PBEsol+D3(BJ) predicts that InSbSe3 (C2/m) (remark: doubtful: it includes the strain energy of another functional's geometry) has an energy of formation of -0.36 eV per atom. DFT (PBE) predicts that orthorhombic MgZn2O3 (Cmc21, no. 36) (ordering with Cmc21 symmetry, 44% of pairs unlike) has an energy relative to the Cmc21 order with 33% unlike pairs of -1.439 meV/atom. DFT (PBEsol) predicts that rock salt indium nitride has a volume of 12.6 Å³ per atom. In experiments on InN (P63mc), the volume is 15.39 Å³/atom (diffraction). PET-OMAD-S (machine-learned potential) predicts that monoclinic ordered SnS1.25Se0.75 (Cm, no. 8) ((100) in-plane biaxial strain of -4.5%) has an energy relative to the unstrained cell of 24.41 meV/atom and a mean in-plane stress, positive in tension of -3.986 GPa. DFT (PBEsol) predicts that rhombohedral B13C2 (R-3m, no. 166) ((10-10) in-plane biaxial strain of -1.5%) has a density of states within about 0.4 eV of the Fermi level of 0.198 states/eV per atom. rSCAN gives tetragonal Li5AlN2Te (P4/mmm, no. 123) a mean electron mass of 0.27 electron masses. DFT (PBEsol) predicts that MgHgSe2 (R3m) (at 4.5 GPa) has a hole mass (harmonic mean over directions) of 0.138 m_e. optB88-vdW predicts that NbS2 (R3m) (at 8 GPa) has a density of states within about 0.2 eV of the Fermi level of 0.864 states/eV per atom and a mean Fermi velocity of 2.556 10⁵ m/s. PW91 predicts that Ti2TaNbRu4 (P4/mmm) (remark: doubtful) has a density of states within about 0.2 eV of the Fermi level of 0.888 states/eV per atom. DFT-LDA predicts that PbCaF4 (R-3m) has a mean electron mass of 0.85 electron masses. DFT (PBEsol) predicts that trigonal In2GaP3 (P3m1, no. 156) has a volume of 23.6 Å³ per atom. DFT (PBEsol) predicts that orthorhombic TiVSi4 (Amm2, no. 38) (+3% uniaxial deformation along [001]) has a theoretical band gap of 0.00 eV. DFT (PBE) gives rhombohedral NiAg (R-3m, no. 166) an energy of formation of 0.27 eV per atom. DFT (PBEsol) predicts that orthorhombic Ca2Ir2O5 (Pbam, no. 55) has a lowest optical phonon at the zone centre (negative if imaginary) of 48.90 cm⁻¹. DFT (PBE) predicts that a two-dimensional crystal of ordered Ge0.5Sn0.5O has a mean distance to the nearest neighbour of 2.043 Å, a height between the outermost atoms of 2.408 Å, a lattice constant a of 4.177 Å, a lattice constant b of 6.610 Å and a mean distance from the Ge site to its 4 nearest neighbours of 2.105 Å. SCAN predicts that cubic SbNa3 (Fm-3m, no. 225) has a volume of 25.8 Å³ per atom. In experiments on SbNa3 (P63/mmc), the volume is 29.48 Å³/atom (diffraction). DFT (PBE) gives trigonal Ga3Al3AsSb5 (P3m1, no. 156) a theoretical band gap of 0.00 eV. r2SCAN meta-GGA gives hexagonal Ta2NbC3 (P-6m2, no. 187) a density of 10.35 g/cm³. optB88-vdW gives trigonal Zn6SSe3Te2 (P3m1, no. 156) (4.5 GPa) a hole mass (harmonic mean over directions) of 0.260 m_e. PET-OMat-S (machine-learned potential) gives monoclinic Ga5InN6 (Cm, no. 8) a volume of 12.4 Å³ per atom. r2SCAN meta-GGA gives rhombohedral Ta4OsFe2Ir (R-3m, no. 166) (-2.4% uniaxial deformation along [0001]) a volume of 15.3 Å³ per atom. WC predicts that rhombohedral Ta2WCo9 (R3m, no. 160) has a density of states within about 0.4 eV of the Fermi level of 0.971 states/eV per atom. optB86b-vdW gives orthorhombic ordered Hf0.25Zr0.75O2 (Pmmm, no. 47) (9 GPa) a mean electron mass of 0.80 electron masses. PBE+U gives Mg2MnAs2O8 (P21/c) an energy of formation of -2.30 eV per atom.